Computed values

formula  space group  system  lab value  method  remark  result
TiVN  P3m1  (11-20) surface, 5.8 Å film  -  r2SCAN meta-GGA  doubtful  total magnetic moment per atom 0.3 μ_B/atom
Nb$_{2}$La$_{2}$O$_{5}$S$_{2}$  I4/mmm, no. 139  neutral V$_{Nb}$ center, supercell size: 33 atoms  -  PBEsol+DMFT  -  largest screened d-shell local moment in the paramagnetic phase 0.132 μB; max. instantaneous d moment 1.423 μB
Mo$_{2}$SSe$_{2}$Te  R3m, no. 160  neutral S$_{Te}$ center, 24-atom supercell, referenced to the pure elements  -  r2SCAN meta-GGA  doubtful: it includes the strain energy of another functional's geometry  E$_{f}$ -1.4 eV
SnIrCa  -  (100)-cut slab, about 11 Å thick, orientation given in the ordered crystal's axes, with strontium in place of the outermost calcium  -  r2SCAN meta-GGA  -  density of states N(E) averaged over approximately E$_{F}$ ± 0.2 eV 0.483 states/eV per atom
NiAs-type barium oxide  -  Lu$_{Ba}$ center, 6.25% Lu substitution  -  GAM  -  maximum local spin moment 0.017 μB
Ti$_{4}$C$_{3}$S  P6$_{3}$/mmc, no. 194  -  -  GGA-PBEsol  -  E$_{f}$ -1.2 eV per atom
CaIn2Ir4Sn4  I-42m  (001) surface, 14.5 Å film  -  HSE06 hybrid DFT  -  density of states N(E) averaged over approximately E$_{F}$ ± 0.2 eV 0.364 states/eV per atom
Al$_{2}$ZnCuY  I4mm, no. 107  neutral V$_{Zn}$ center, 25-atom supercell, referenced to the pure elements  -  TM  doubtful: it includes the strain energy of another functional's geometry  E$_{f}$ 1.6 eV
Zn$_{6}$AgCu$_{5}$Sr$_{6}$  P$\bar{6}$, no. 174  -  -  r2SCAN+D3(BJ)  -  average volume per atom 22 Å3/atom
Ti4Rh5Al  P4/mmm  -  -  GGA-PBEsol  without LO-TO splitting  top zone-centre optical mode 348 cm⁻¹
L12 InAg$_{3}$  -  -  volume = 17.79 Å³/atom (diffraction)  GGA-PBEsol  -  average volume per atom 18 Å3/atom
(001)-oriented MgBa$_{2}$O$_{3}$ surface  C2/c, no. 15  6.2-Å-thick slab  -  rigid-ion Morse (force field)  -  surface energy σ 0.9 J m-2
paramontroseite VO2  Pnma  -  -  HSE06 hybrid DFT  -  maximum local spin moment 0.884 μB
Ag$_{4}$Ti  Immm, no. 71  -  -  GGA-PBEsol  doubtful: it relaxed to a cell whose proportions differ from the given one's by over 8%  compression modulus 126 GPa
YRhGe  Pnma  (110) surface, 3.6 Å film  -  r2SCAN meta-GGA  -  work function φ 3.2 eV
InPd$_{5}$Sc$_{6}$  C2/m, no. 12  neutral V$_{Pd}$ center (site 3 of 3), 24-atom supercell, referenced to the pure elements  -  r2SCAN+SOC  doubtful: it includes the strain energy of another functional's geometry  E$_{f}$ 2.2 eV
Ba8Rh3Ag  R-3m  neutral Ba vacancy (next to 3 Rh), 24-atom cell  -  optB88-vdW  -  density of states N(E) averaged over approximately E$_{F}$ ± 0.4 eV 0.707 states/eV per atom
Zr2TaMoC4  P1  -  -  GGA-PBEsol  -  density of states N(E) averaged over approximately E$_{F}$ ± 0.4 eV 0.364 states/eV per atom
SnAgAu$_{4}$  -  (010)-cut slab, about 13 Å thick, orientation given in the ordered crystal's axes, with palladium in place of the outermost gold  -  r2SCAN meta-GGA  -  work function φ 4.5 eV
tin ditelluride  P6$_{3}$mc, no. 186  Al$_{Sn}$ center, on 1 of 8 sublattice sites  -  r2SCAN+SOC  -  density of states N(E) averaged over approximately E$_{F}$ ± 0.4 eV 0.414 states/eV per atom
(010)-oriented SnCu$_{2}$Ca$_{2}$ surface  C2/c, no. 15  5.6-Å-thick slab  -  MACE-MPA-0 (machine-learned potential)  -  surface energy σ 0.6 J m-2
(101)-oriented NbCoGe$_{2}$ surface  P4/nmm, no. 129  13.5-Å-thick slab  -  r2SCAN+rVV10  -  theoretical E$_{g}$ 0.0 eV
(110)-oriented ZnRuSc$_{4}$ surface  P4/mmm, no. 123  9.1-Å-thick slab  -  r2SCAN meta-GGA  -  work function φ 3.7 eV
MoNbCN  P$\bar{6}$m2, no. 187  neutral V$_{Mo}$ center, 32-atom supercell, referenced to the pure elements  -  HSE06 hybrid DFT  doubtful: it includes the strain energy of another functional's geometry  E$_{f}$ 4.4 eV